DFT (PBE) gives Fe(Zn) (site 2 of 2) in ordered Mg0.2Zn0.8O (space group Imm2) (x_Fe = 25%) (remark: doubtful: the moment doesn't fit the electron count, so bands are partly filled on this k-mesh) a total spin magnetic moment of the cell of 4.178 Bohr magnetons and a largest on-site spin moment of 3.473 Bohr magnetons. DFT (PBE) gives ordered Cd0.4Hg0.2Zn0.4Se (space group Cm) a formation energy of -0.56 eV atom⁻¹. DFT (PBE) gives Al3PAs2 (space group P3m1) (remark: doubtful: it includes the strain energy of another functional's geometry) a formation energy of -0.55 eV atom⁻¹. DFT (PBEsol) gives LiSr3AsO6 (space group R-3c) a direction-averaged optical dielectric constant of 3.811, a long-wavelength refractive index n_∞ averaged over polarisation directions of 1.952 and a n_e − n_o of -0.037. DFT (PBEsol) predicts that ordered Sc0.25In0.25Al0.5N (space group P3m1) has a formation energy of -1.07 eV atom⁻¹. HSE06@PBE gives the wurtzite InP (10-10) surface (space group P63mc) (d_slab = 7.2 Å) a computed energy band gap of 1.83 eV. Measurements on InP (P63mc) find a band gap of 1.42 eV (nanostructure, 300 K, photoluminescence). DFT (PBEsol) predicts that the GeSi3C (010) surface (space group Cm) (d_slab = 5.3 Å) has an avg. NN distance r_NN of 2.026 Å, a distance between the top and bottom atomic planes of the slab of 4.488 Å and a shortest interatomic distance of 1.802 Å. DFT (PBEsol) gives MoReS2Te2 (space group Imm2) a formation energy of -0.54 eV atom⁻¹. HSE06@PBE predicts that a (11-20)-oriented surface of lead magnesium selenide (PbMgSe2) (space group R-3m) (d_slab = 4.1 Å) has a computed energy band gap of 3.01 eV. optB88-vdW predicts that a (10-10)-oriented surface of indium gallium nitride (In5GaN6) (space group P31m) (d_slab = 5.2 Å) has an ionisation energy of 5.28 eV. SevenNet-l3i5 (machine-learned potential) predicts that ordered Ga0.5Al0.5As0.5P0.5 (space group I212121) has a cell volume per atom of 22.1 Å3/atom. HSE06@PBE gives an ultrathin sheet of gold aluminum selenide (AuAlSe2) (space group Pmn21) (number of layers: 2) a computed lowest direct band-gap energy E_dir of 1.206 eV. DFT (PBEsol) predicts that Si(Ga) in InGa2As2Sb (space group Cm) (ε_biaxial = -1%, strain plane (001) in the ordered-cell basis, doping level 1/10) has a computed E_LUMO − E_HOMO of 0.000 eV. HSE06@PBE predicts that gallium aluminum arsenide (Ga2AlAs3) (space group Cc) has a computed energy band gap of 1.68 eV. MACE-MPA-0 (machine-learned potential) gives ordered Ba0.5Sr0.5TiO3 (space group Amm2) a cell volume per atom of 12.9 Å3/atom. HSE06@PBE predicts that an ultrathin sheet of ordered GaSe0.875S0.125 (space group Cm) (number of layers: 2) has a computed energy band gap of 2.24 eV. DFT (PBE) predicts that the intermetallic NiAl (11-20) surface (space group R-3m) (d_slab = 6.8 Å) has a work function φ of 4.33 eV. As measured, NiAl (CsCl structure (B2), Pm-3m) has a work function of 4.81 eV ((110) face, photoemission low-energy cutoff). DFT (PBEsol) gives the LaTaN2O (110) surface (space group Fmmm) (d_slab = 11.2 Å) a γ_surf of 1.28 J/m². MS2 predicts that Si(Sn)^0 in ordered Si0.5Ge0.25Sn0.25 (space group P3m1) (36 atoms/cell) has an electronic DOS in a window of about ±0.4 eV centered on the Fermi energy of 0.029 states/eV per atom. MACE-MPA-0+D3(BJ) (machine-learned potential) gives ordered W0.75Mo0.25STe0.25Se0.75 (space group Pm) a cell volume per atom of 19.7 Å3/atom. optB88-vdW predicts that an ultrathin sheet of Bi2SSeTe (space group R3m) (1 monolayer) (remark: doubtful: it includes the strain energy of another functional's geometry) has a formation energy of -0.35 eV atom⁻¹. DFT (PBEsol) predicts that a (10-10)-oriented surface of manganese nickel oxide (Mn2NiO3) (space group P-3m1) (d_slab = 5.3 Å) has a γ_surf of 0.88 J/m². PET-OMAD-S+D3(BJ) (machine-learned potential) gives WMo2S6 (space group Cm) a formation energy of -1.07 eV atom⁻¹. DFT (PBEsol) gives Cd substituting for Al in Fe3AlH (space group Pm-3m) (25% Cd) an electronic DOS in a window of about ±0.4 eV centered on the Fermi energy of 0.678 states/eV per atom, a spin polarization near E_F of -64.16 %, a total spin magnetic moment of the cell of 25.34 Bohr magnetons and a largest on-site spin moment of 2.129 Bohr magnetons. HSE06@PBE gives a sheet of alpha-GeSe (space group Pnma) (1 layer) a computed lowest direct band-gap energy E_dir of 1.633 eV. Measurements on GeSe (Pnma) find a smallest direct gap of 1.52 eV (nanostructure, 4 layers, diffuse reflectance). DFT (PBE) gives Ge2BiSbTe5 (space group Cm) (remark: doubtful: the k-points may have missed a band edge, or a crossing of bands) a computed energy band gap of 0.25 eV. SevenNet-l3i5+D3(BJ) (machine-learned potential) predicts that lutetium yttrium oxide (Lu3YO6) (space group Pm) has a formation energy of -3.68 eV atom⁻¹. DFT (PBEsol) gives Fe(V) in vanadium chromium oxide (VCr2O6) (space group P42/mnm) (sublattice concentration 1/4) an a-axis length of 4.434 Å, a cell length c of 8.562 Å, an average bond length at the dopant site (6 nearest neighbors) of 1.897 Å and a change in cell volume per atom of -1.037 %. DFT (PBE) predicts that the intermetallic PdNi2 (100) surface (space group Immm) (d_slab = 4.0 Å) has a magnetic moment of 0.64 μ_B/atom. DFT (PBE) predicts that an ultrathin sheet of ordered HfSe0.5S1.5 has a formation energy of -1.52 eV atom⁻¹. HSE03 gives the ordered Cd0.5Mg0.5O (10-10) surface (space group R-3m) (d_slab = 3.6 Å) a conduction band minimum below the vacuum level of 4.05 eV. DFT (LDA) predicts that the InGaO3 II (10-10) surface (d_slab = 5.7 Å) has a computed lowest direct band-gap energy E_dir of 1.498 eV. Experiment gives bulk InGaO3 (β-Ga2O3 type, C2/m) a band gap of 3.3 eV (approximate).